Computed values

r2SCAN+U gives triclinic lutetium vanadium oxide LuV2O6 (space group P-1, #2) a maximum magnetic moment on an individual atom of 0.70 μB and a magnetic polarization J of 0.00 T. r2SCAN+rVV10 gives rhombohedral BiSi2O4 (space group R32, #155) a calculated lowest direct bandgap of 1.63 eV. DFT-r2SCAN predicts that tetragonal Be2SiO4 (space group I-42d, #122) has a calculated lowest direct bandgap of 6.99 eV. As measured, Be2SiO4 (R-3) has a band gap of 8.5 eV (single crystal, 300 K, estimate from VUV reflection and luminescence excitation spectra). DFT-r2SCAN predicts that ScInF6 (space group R-3) has a calculated E_gap of 6.91 eV. DFT-r2SCAN gives monoclinic copper gallium germanide Cu2GaGe (space group P21, #4) a cell volume per atom of 14.8 Å^3/atom. DFT-r2SCAN gives Cu3Zn2O5 (space group P2/m) an E_f of -1.08 eV per atom. r2SCANh gives rhombohedral ordered BaTe0.2S0.8 (space group R-3m, #166) a calculated lowest direct bandgap of 2.66 eV, a density of 4.47 g cm⁻³ and a decomposition energy (negative if stable) of 20 meV atom⁻¹. derived from diffusion Monte Carlo on cohesion (with LDA's fixed nodes) and from the RPA on formation and cohesion (on r2SCAN's orbitals) predicts that Mg3TeO6 (space group R3) has a RPA underbinding in the cohesive energy of 0.08 eV per atom. r2SCAN+rVV10 predicts that Y8CoRhPd6Sb8 (space group F-43m) has an E_f of -1.15 eV per atom. r2SCAN+rVV10 predicts that MoTe (space group R-3m) has a density of 8.15 g cm⁻³, a decomposition energy (negative if stable) of 520 meV atom⁻¹, a cohesive energy per atom of 3.99 eV per atom and a DOS at EF of 0.86 per eV per atom. DFT-r2SCAN gives trigonal palladium tin germanide PdSnGe (space group P3m1, #156) a magnetic moment per atom of 0.00 μB/atom. DFT-r2SCAN gives ScVCoB6 (space group P2/m) a magnetic moment per atom of 0.00 μB/atom. r2SCAN+rVV10 gives triclinic GeMoSe5 (space group P-1, #2) a calculated lowest direct bandgap of 1.14 eV. r2SCAN+rVV10 predicts that monoclinic LiAlHO (space group Cm, #8) has a cell volume per atom of 9.2 Å^3/atom. DFT-r2SCAN predicts that hexagonal zirconium carbide Zr3C (space group P63/mmc, #194) has a density of 6.30 g cm⁻³, a decomposition energy (negative if stable) of 53 meV atom⁻¹, a cohesive energy per atom of 6.67 eV per atom and a DOS at EF of 0.50 per eV per atom. r2SCAN+rVV10 gives tetragonal lanthanum gold sulfide LaAuS (space group I41/acd, #142) a cell volume per atom of 23.1 Å^3/atom. r2SCAN+DMFT at 600 K with a fixed double counting, paramagnetic gives rhombohedral cobalt rhodium hydride Co12Rh13H7 (space group R-3m, #166) (double counting: fixed, bands: r2scan, kelvin: 600) a DMFT bandgap Eg in the PM phase of 0.0 eV, a largest long-time local moment (z component, paramagnetic DMFT) of 0.77 μB and a largest equal-time local moment along one axis in DMFT of 1.63 μB. DFT-r2SCAN gives monoclinic strontium yttrium zinc oxide SrY2ZnO5 (space group P21/c, #14) a calculated E_gap of 3.65 eV. DFT-r2SCAN gives rhombohedral silver ruthenium oxide AgRuO3 (space group R-3, #148) a maximum magnetic moment on an individual atom of 1.34 μB, a magnetic polarization J of 0.00 T and an energy by which FM order is favored over the best competing order of -132.4 meV per magnetic atom. DFT-r2SCAN predicts that tetragonal LiMn2SbN (space group P4/mmm, #123) has a cell volume per atom of 14.0 Å^3/atom. r2SCAN+rVV10 gives the (210) face of cubic gallium selenide GaSe (space group Pa-3, #205) a specific surface energy of 0.36 J/m2. DFT-r2SCAN gives BaGa3SbO5 (space group P-1) an E_f of -1.98 eV per atom. DFT-r2SCAN predicts that monoclinic silver zinc oxide Ag2Zn2O5 (space group P21/c, #14) has a cell volume per atom of 12.2 Å^3/atom. DFT-r2SCAN gives monoclinic Ba6Hf3TaMoReO18 (space group Pm, #6) a calculated E_gap of 0.74 eV. r2SCAN+rVV10 gives HfGeAs2 (space group R-3m) a calculated E_gap of 0.00 eV. PBEsol+DMFT at 600 K with a fixed double counting predicts that tetragonal Li3Fe4As3P (space group P4mm, #99) (double counting: fixed, bands: pbesol, kelvin: 600) has a magnetic-ion character at the poorer band edge in DMFT, set to 0 if gapless or if a wide band determines the gap of 0.00 %. r2SCAN+U gives monoclinic barium cerium chloride BaCeCl5 (space group C2/c, #15) a cell volume per atom of 27.4 Å^3/atom. r2SCAN+rVV10 predicts that orthorhombic titanium tin antimonide TiSn3Sb5 (space group Cmmm, #65) has an E_f of -0.10 eV per atom. r2SCAN+rVV10 predicts that rhombohedral chromium hydride CrH3 (space group R-3c, #167) has a density of 2.96 g cm⁻³ and a cohesive energy per atom of 2.60 eV per atom. DFT-r2SCAN gives the (100) face of monoclinic manganese tungsten nitride Mn7W2N9 (space group C2, #5) a specific surface energy of 1.56 J/m2. DFT-r2SCAN predicts that hexagonal barium tungsten fluoride BaWF8 (space group P-62m, #189) has a density of 5.00 g cm⁻³, a decomposition energy (negative if stable) of 198 meV atom⁻¹, a cohesive energy per atom of 4.78 eV per atom and a DOS at EF of 0.53 per eV per atom. DFT-r2SCAN predicts that orthorhombic strontium zinc oxide Sr4ZnO5 (space group Pnma, #62) has a density of 5.03 g cm⁻³, a decomposition energy (negative if stable) of 73 meV atom⁻¹ and a cohesive energy per atom of 4.93 eV per atom.